Crystal  Space group  System  Method  Remark  Result  experiment
Rb$_2$Na$_2$HfTe$_4$  C222  -  HSE06  -  formation energy from the elements -1.09 eV atom⁻¹  -
NaLiTa$_2$S$_4$  P$\bar{3}$m1  biaxially strained by -1.5% in the (0001) plane  r²SCAN  -  wavenumber of the lowest-lying optical phonon at the Brillouin zone centre (negative if imaginary) 46.25 1/cm  -
Lu$_2$S$_3$  Pnma  -  r²SCAN+D3(BJ)  without LO-TO splitting  highest-frequency Γ mode without LO–TO splitting 360 1/cm  Lu2S3 (R-3c): highest zone-centre phonon 312 cm⁻¹ (doped, highest Raman peak)
Cs$_2$LiInCl$_6$  P$\bar{3}$m1  uniaxially strained by -0.75% along [1$\bar{1}$00]  r²SCAN  without LO-TO splitting  highest-frequency Γ mode without LO–TO splitting 342 1/cm  unstrained Cs2LiInCl6 (R-3m): highest zone-centre phonon 321 cm⁻¹ (powder, Raman)
MoS$_3$  Pbcn  -  HISS  doubtful: it relaxed to a cell whose proportions differ from the given one's by over 8%  theoretical smallest direct gap 2.624 eV  -
CsSbTe$_2$  R3m  -  PBEsol  doubtful  hole effective mass (harmonic mean over directions) 1.365 m₀  -
Ba$_4$PbO$_5$  I4  -  r²SCAN  -  cell volume per atom 20.6 Å3/atom  -
TiSe2  Fd-3m  -  r²SCAN  without LO-TO splitting  highest-frequency Γ mode without LO–TO splitting 310 1/cm  -
In4GaAs4Sb  R3m  on the lattice of In4GaP4Sb  SevenNet-l3i5 (machine-learned potential)  without LO-TO splitting  highest-frequency Γ mode without LO–TO splitting 240 1/cm  -
Mg$_2$Pd$_3$Sn$_2$  R3m  -  r²SCAN  -  theoretical electronic band gap 0.00 eV  -
SrGaTaO$_5$  C2/c  -  SevenNet-l3i5 (machine-learned potential)  -  modulus of rigidity (Hill average) 48.30 GPa; VRH-averaged elastic modulus E 126.3 GPa; Poisson's ratio (Voigt–Reuss–Hill average) 0.308; polycrystalline longitudinal sound velocity 5.319 km/s; speed of sound (shear waves, polycrystal) 2.804 km/s; θ$_D$ from the mean sound velocity 386.1 K  -
BaSrScSbO6  Cm  -  r²SCAN  -  wavenumber of the lowest-lying optical phonon at the Brillouin zone centre (negative if imaginary) 23.43 1/cm; direction-averaged optical dielectric constant 4.045; zero-frequency electronic refractive index (directional average) 2.011  -
Y$_4$SnN$_2$S  P$\bar{6}$m2  -  vdW-DF2  -  cell volume per atom 20.6 Å3/atom  -
YInCO  R$\bar{3}$m  -  HSE06  -  theoretical smallest direct gap 1.325 eV  -
Ba$_3$Hf$_2$TiO$_9$  P$\bar{3}$m1  -  SevenNet-0 (machine-learned potential)  -  modulus of rigidity (Hill average) 95.79 GPa; VRH-averaged elastic modulus E 239.5 GPa; C11 288.1 GPa; C12 96.40 GPa; C13 95.69 GPa; C33 287.2 GPa  -
Ba$_3$Lu$_2$O$_7$  I4/mmm  under 6 GPa  r²SCAN  -  electronic density of states near the Fermi level (within about 0.4 eV) 0.735 states/eV per atom  -
Cu$_2$HgGeS$_2$Te$_2$  C2  -  PBEsol  -  density 6.382 g/cc; average nearest-neighbor distance 2.379 Å; lattice parameter a 12.44 Å; length of lattice vector b 5.782 Å; c lattice constant 5.805 Å; lattice parameter β (conventional cell) 116.2 degrees  -
Ba4H4IBr3  I4mm  -  PBEsol  -  static dielectric constant κ 9.8  -
Rh$_2$Cu$_3$  I4/mmm  under 8 GPa  PBEsol  doubtful  magnetic moment 0.11 Bohr magnetons per atom  -
LaPdGa$_3$  I4mm  -  PBEsol  without LO-TO splitting  highest-frequency Γ mode without LO–TO splitting 224 1/cm  -
TaNbPd2  P4/mmm  -  HSE06  -  K$_0$ 215 GPa  -
PtGaAl2  Cmcm  -  SevenNet-l3i5 (machine-learned potential)  -  modulus of rigidity (Hill average) 13.41 GPa; VRH-averaged elastic modulus E 38.63 GPa; Poisson's ratio (Voigt–Reuss–Hill average) 0.440; polycrystalline longitudinal sound velocity 3.981 km/s; speed of sound (shear waves, polycrystal) 1.301 km/s; θ$_D$ from the mean sound velocity 172.5 K  -
LaAu$_2$Sn$_2$  I4/mmm  -  MS0  -  formation energy from the elements -0.73 eV atom⁻¹  -
Pb$_2$Cd$_3$STe$_4$  R3m  -  PBEsol  -  cell volume per atom 36.5 Å3/atom  -
RuGa$_2$  Fddd  -  HSE06  -  theoretical electronic band gap 0.59 eV  band gap 0.42 eV (thermal gap)
CoSi  Immm  +1.12% shear strain between [010] and [001]  PBEsol  without LO-TO splitting  highest-frequency Γ mode without LO–TO splitting 521 1/cm  unstrained CoSi (B20 cubic, P213): highest zone-centre phonon 423.4 cm⁻¹ (single crystal, 40 K, inelastic neutron scattering)
V$_2$CrFe  Fm$\bar{3}$m  -  HSE06  -  formation energy from the elements 0.28 eV atom⁻¹  -
Hg3MgSe4  R3m  -  HSE06  doubtful: it includes the strain energy of another functional's geometry  formation energy from the elements -0.58 eV atom⁻¹  -
Fe6ZnGe  P4/mmm  -  HSE06  doubtful: it relaxed to a cell whose proportions differ from the given one's by over 8%  magnetic moment 2.15 Bohr magnetons per atom  -
WNb  P42/mmc  -  LDA  -  electronic density of states near the Fermi level (within about 0.2 eV) 0.957 states/eV per atom  -
Ni$_6$TaSb  Cmmm  in the unit cell of Ni$_6$BiSb  r²SCAN  without LO-TO splitting  highest-frequency Γ mode without LO–TO splitting 230 1/cm  -
Ga$_2$Al$_2$AsSb$_3$  P3m1  -  r²SCAN+SOC  -  electronic density of states near the Fermi level (within about 0.2 eV) 0.021 states/eV per atom  -